Calculated properties

crystal  space group  case  functional  remark  result  measured
MgCd4O5  I-4  -  DFT (PBEsol)  -  Hill shear modulus 20.79 GPa; Young's modulus (Voigt–Reuss–Hill average) 58.59 GPa; stiffness matrix element C11 128.7 GPa; stiffness matrix element C12 91.90 GPa; stiffness matrix element C13 101.8 GPa  -
Ir4Bi4Se3S  R3  -  DFT (PBEsol)  -  mh* (harmonic average over directions) 0.346 m₀; Hill shear modulus 74.20 GPa; Young's modulus (Voigt–Reuss–Hill average) 188.7 GPa; ω_max(Γ) of the simulation cell 301.4 1/cm; formation energy referenced to the P213 phases of IrBiSe and IrBiS 7.550 meV atom⁻¹; VRH Poisson's ratio 0.271  -
Rb2WOCl5  I4mm  -  PET-OMat-S (machine-learned potential)  without LO-TO splitting  highest-frequency Γ mode without LO–TO splitting 875 1/cm  -
Nb4PdAg  Cmmm  -  DFT (PBEsol)  -  lowest zone-center optical phonon frequency (negative if imaginary) 82.08 1/cm  -
VW2  I4/mmm  -  DFT (PBEsol)  without LO-TO splitting  highest-frequency Γ mode without LO–TO splitting 308 1/cm  -
Ag2HgHfSTe3  Cm  -  DFT (PBEsol)  -  cell volume per atom 29.7 Å^3/atom  -
C2GeSi9  P3m1  -  hybrid DFT (HSE06)  -  stiffness matrix element C33 299.6 GPa; stiffness matrix element C44 64.24 GPa; VRH Poisson's ratio 0.220; empirically estimated Vickers hardness 11.54 GPa; longitudinal wave velocity of the polycrystalline aggregate 8.630 km/s; S-wave velocity of the polycrystalline material 5.172 km/s  -
VNiGa2  P4/mmm  -  DFT (PBEsol)  -  cell volume per atom 12.7 Å^3/atom  -
Zr6AgIn  Pm-3  -  vdW-DF-cx  -  cell volume per atom 21.2 Å^3/atom  -
HfZr4  I4/m  -  DFT (PBEsol)  -  ρ(300 K) 38.9 μΩ cm  -
Mg3PCl3  Pm-3m  -  hybrid DFT (HSE06)  -  calculated direct band gap 3.307 eV  -
Ta2NbSi  Ama2  -  TM  doubtful: the cell and its end members may not have kept one structure  formation energy referenced to the Pm-3n phases of Nb3Si and Ta3Si 1.207 meV atom⁻¹  -
V2Pt3Zn  P4/mmm  -  r2SCAN+SOC  -  cell volume per atom 14.0 Å^3/atom  -
calcium hexafluoroplumbate  Fm-3m  under 6 GPa  DFT (r2SCAN)  without LO-TO splitting  highest-frequency Γ mode without LO–TO splitting 654 1/cm  -
KLiSe  P-6m2  -  PET-MAD-S 1.6+D3(BJ) (machine-learned potential)  -  cell volume per atom 25.3 Å^3/atom  KLiSe (P4/nmm): volume 24.62 Å³/atom (diffraction)
InAl4PAs4  R3m  -0.75% uniaxial strain parallel to [0001]  DFT (r2SCAN)  -  a-axis lattice constant 4.049 Å; c-axis lattice parameter 49.28 Å; density 3.940 g/cm3; ⟨dNN⟩ 2.441 Å; minimum first-shell distance around P 2.369 Å; first-shell P bond distance (max.) 2.442 Å  -